We ran optB88-vdW on Hf₃Al₃C₅ (space group P6₃/mmc) ((0001) in-plane biaxial strain of +2%) and found that its DOS within ~0.4 eV of E_F is 0.088 states/eV per atom.

When Rb₄VS₄ (space group P-43m) is calculated with MACE-MPA-0 (machine-learned potential), the formation enthalpy is -1.05 eV per atom.

When B2 MnNi is calculated with CHGNet 0.3.0 (machine-learned potential), the volume is 12.4 A^3/atom. In experiments on it, the volume is 13.23 Å³/atom (diffraction).

When Fe₂CoPd₅ (space group P4/mmm) is calculated with PBE, the largest single-site spin moment (m_max) is 3.085 μ_B.

When VSnS₄ (space group P3m1) (antiferromagnetic order between adjacent (10-10) planes) is calculated with PBE+D3(BJ), the ρ_calc is 4.152 g/cm³ and the mean nearest-neighbour (NN) spacing is 2.438 angstrom.

We ran HSE06@PBE on Ba2LaSbO6 (space group C2/m) (at 6 GPa) and found that its calculated energy gap is 6.20 eV.

When CoPd₂Ni₃ (space group C2) (uniaxial ε_[001] = -3%, ε_⊥ = 0) is calculated with EAM (force field), the energy relative to the unstrained structure is 8.024 meV atom⁻¹ and the uniaxial stress σ (positive in tension) is -7.134 GPa.

We ran PBE on FeCo₂Pt (space group Cm) (uniaxial ε_[001] = +1.5%, ε_⊥ = 0) and found that its DOS within ~0.4 eV of E_F is 1.106 states/eV per atom, its spin polarisation of the electronic states near the Fermi level is -59.43 %, its largest single-site spin moment (m_max) is 2.836 μ_B, its energy relative to the unstrained structure is 2.940 meV atom⁻¹ and its uniaxial stress σ (positive in tension) is 5.118 GPa.

When W₂BSi (space group P-6m2) is calculated with PET-MAD-S 1.6 (machine-learned potential), the elastic tensor component C44 is 211.4 GPa and the ν_H is 0.257.

We ran PBEsol on Al₅P₄As (space group I-4) and found that its unit cell dimension a is 8.711 angstrom, its lattice constant c is 5.510 angstrom, its ρ_calc is 2.651 g/cm³ and its mean nearest-neighbour (NN) spacing is 2.377 angstrom.

When GaTiO3 (space group R-3) is calculated with PBE (remark: doubtful: it includes the strain energy of another functional's geometry), the formation enthalpy is -2.26 eV per atom.

We ran PBEsol on ScPb2TaO6 (space group Pmm2) (-2% biaxial strain in the (001) plane) and found that its unit cell dimension a is 3.951 angstrom, its lattice parameter b is 5.653 angstrom, its lattice constant c is 5.946 angstrom, its ρ_calc is 9.205 g/cm³, its mean nearest-neighbour (NN) spacing is 2.072 angstrom and its shortest bond length from Pb to its first coordination sphere is 2.304 angstrom.

We ran HSEsol on an ultrathin sheet of chromium germanium tritelluride (isotropic in-plane strain of +2.4%) and found that its valence band maximum below the vacuum level is 5.61 eV.

We ran r2SCAN on NbSnS₂Se₂ (space group P2/m) and found that its DOS within ~0.2 eV of E_F is 0.416 states/eV per atom.

We ran SevenNet-l3i5 (machine-learned potential) on Sc₂GaAlO₆ (space group P-6m2) (-2.25% strain applied along the [1-100] axis) and found that its energy relative to the unstrained structure is 3.385 meV atom⁻¹ and its uniaxial stress σ (positive in tension) is -4.361 GPa.

When wurtzite BP (space group P63mc) (-2% biaxial strain in the (0001) plane) is calculated with PBEsol, the calculated direct gap E_g,dir is 2.764 eV. Measurements on BP (F-43m) find a smallest direct gap of 4.25 eV (film, photo- and electroreflectance).

We ran PBE on HfTa₃Si₄ (space group Pm) and found that its average of the 7 shortest interatomic distances from the Ta site is 2.672 angstrom.

We ran rigid-ion Morse (force field) on Sn₃GeO₈ (space group Pmmm) and found that its E − E(Immm ordering) is 11.74 meV atom⁻¹.

When Mg₄SiGe (space group R-3m) ((0001) in-plane biaxial strain of -0.8%) is calculated with GLLB-SC, the calculated direct gap E_g,dir is 1.232 eV.

When NiPt3Si4 (space group Pm) (+3% biaxial strain in the (100) plane) is calculated with PBE, the volume is 15.1 A^3/atom.

We ran MACE-MPA-0 (machine-learned potential) on Mg2PrCu9 (space group P63/mmc) and found that its formation enthalpy is -0.16 eV per atom.

We ran GW (G0W0 from PBE) on WMoS4 (space group Pmma) and found that its calculated direct gap E_g,dir is 1.857 eV. In the lab, WMoS4 (alloy, P63/mmc) shows a smallest direct gap of 1.85 eV (photoluminescence).

We ran PBE on AuInO₃ (space group C2/c) ((010) in-plane biaxial strain of -1%) (remark: doubtful) and found that its mean nearest-neighbour (NN) spacing is 2.048 angstrom.

When LiBe2SiGe (space group P4/nmm) (-1% biaxial strain in the (001) plane) is calculated with PBE, the volume is 14.0 A^3/atom.